First-principles data

PbCdF4 in P4/mmm, +3% uniaxial strain along [110] by GW (G0W0@LDA) → theoretical energy gap 5.13 eV
PrBi2O4Br in P4/mmm by MACE-MPA-0 (machine-learned potential) → volume 18.7 A^3/atom; vs expt.: volume = 17.89 Å³/atom (diffraction)
gamma-CuI, +2% isotropic strain within the (111) plane by RPBE+U → volume 31.2 A^3/atom; vs expt.: unstrained CuI (F-43m): volume = 27.74 Å³/atom (diffraction)
stishovite (SiO2) in P42/mnm, +1.5% shear strain between [110] and [001] by DFT-PBEsol (remark: doubtful: differences from other cells or methods may come from unequal k-meshes, smearings or other settings; without LO-TO splitting) → highest optical phonon frequency at Γ 926 cm⁻¹; vs expt.: unstrained SiO2 (rutile (stishovite), P42/mnm): highest zone-centre phonon = 967 cm⁻¹ (Raman scattering)